First-principles data

Crystal & Space group & observed & Method & Volume [Å3/atom] \\
\hline
Ba$_{7}$Ti$_{8}$O$_{24}$ & Pm$\bar{3}$m, no. 221 & - & r2SCAN+rVV10 & 13 \\
ScInN2 & I41/amd & - & r2SCAN & 12 \\
Hg$_{2}$CdZnS$_{4}$ & P$\bar{4}$, no. 81 & - & r2SCAN & 24 \\
MnReO5 & P21/c & - & r2SCAN & 11 \\
SrCuSi & P63/mmc & - & r2SCAN & 23 \\
Hf$_{2}$TlB$_{3}$ & P$\bar{3}$m1, no. 164 & - & r2SCAN & 13 \\
BeNiAl$_{4}$O$_{8}$ & R$\bar{3}$m, no. 166 & - & r2SCAN+U & 9 \\
Bi$_{2}$In$_{2}$Se$_{5}$ & P$\bar{3}$m1, no. 164 & - & r2SCAN+rVV10 & 27 \\
Zr$_{4}$SiN$_{3}$ & P6$_{3}$/mmc, no. 194 & - & r2SCAN & 14 \\
CsNb4O10 & P21/c & - & r2SCAN & 18 \\
NbPdTe5 & Cmcm & - & r2SCAN+rVV10 & 28 \\
Sr$_{2}$ZrTaO$_{6}$ & P2$_{1}$/c, no. 14 & - & r2SCAN & 13 \\
Sr$_{4}$Sn$_{5}$As$_{6}$ & P3m1, no. 156 & - & r2SCAN+rVV10 & 29 \\
Cr8PaSn7GeAs7O48 & Cmm2 & - & HSE06 & 10 \\
Mo8Si15Sb & P4mm & - & r2SCAN & 14 \\
HfTi$_{3}$ & P6$_{3}$/mmc, no. 194 & - & r2SCAN & 19 \\
Rb$_{12}$AuU$_{5}$Br$_{36}$ & P$\bar{1}$, no. 2 & - & r2SCAN+U & 37 \\
MnCo$_{5}$Pt$_{4}$ & P2$_{1}$/m, no. 11 & - & r2SCAN & 13 \\
Sr$_{2}$LaAlO$_{5}$ & Pbcm, no. 57 & - & HSE06 & 14 \\
HfMn$_{2}$Pt$_{3}$Sb$_{3}$ & Imm2, no. 44 & - & r2SCAN & 21 \\
Zr$_{4}$Fe$_{7}$Si & P$\bar{3}$m1, no. 164 & - & r2SCAN & 15 \\
BaIrF$_{6}$ & R$\bar{3}$, no. 148 & volume = 14.38 Å³/atom (293 K, diffraction) & r2SCAN & 14 \\
Ti$_{2}$CoNiSb$_{2}$ & P$\bar{4}$m2, no. 115 & - & r2SCAN & 17 \\
Tl$_{2}$Ag$_{2}$TiTe$_{4}$ & P4$_{2}$/mcm, no. 132 & - & r2SCAN & 33 \\
Sc$_{2}$Co$_{2}$In & P4/mbm, no. 127 & - & r2SCAN & 17 \\
Ce6PtZrO15 & Fmmm & - & r2SCAN & 13 \\
Hf3Ti5V & P-62m & - & r2SCAN & 19 \\
PtAsP & P2$_{1}$3, no. 198 & - & r2SCAN & 17 \\
LaInSb & P4/nmm & - & r2SCAN+rVV10 & 32 \\
LuNiO$_{3}$ perovskite & P2$_{1}$/c, no. 14 & volume = 10.31 Å³/atom (diffraction) & r2SCAN+U & 10 \\
TbNiP & P6$_{3}$/mmc, no. 194 & - & r2SCAN & 17 \\
Sn$_{3}$O$_{4}$ & Pca2$_{1}$, no. 29 & - & r2SCAN+rVV10 & 16 \\